First-principles data

According to r2SCAN+rVV10, C8H6Br2O4 [P21/c] has a B0 of 15 GPa.
At the DFT (r2SCAN) level, Y₂Pt₄Al₃Ge [P4̄m2, #115] shows a B0 of 144 GPa.
At the r2SCAN+rVV10 level, Hf₂PS₂ [R3̄m, #166] shows a B0 of 53 GPa.
At the DFT (r2SCAN) level, Ca₃Ga₄Si₂ [C2/m, #12] shows a B0 of 60 GPa.
At the DFT (r2SCAN) level, V₆CoRh [Pm3̄, #200] shows a B0 of 222 GPa.
According to DFT (r2SCAN), SrPbGeO₄ [P2₁2₁2₁, #19] has a B0 of 64 GPa.
According to r2SCAN+U, CrV(PO4)2F2 [P-1] has a B0 of 67 GPa.
According to DFT (r2SCAN), FeCo₇ [Fm3̄m, #225] has a B0 of 205 GPa.
At the DFT (r2SCAN) level, Fe₃Ni₃Pt₂ [Pmmm, #47] shows a B0 of 209 GPa.
According to DFT (r2SCAN), Sr₃Ca₄Sn₄ [Immm, #71] has a B0 of 32 GPa.
When WP2 (Cmc21) is measured, the bulk modulus is 234 GPa (equation-of-state fit to compression data). At the DFT (r2SCAN) level, monoclinic tungsten diphosphide shows a B0 of 199 GPa.
At the r2SCAN+rVV10 level, PdZr₂Te₄ [C2/m, #12] shows a B0 of 61 GPa.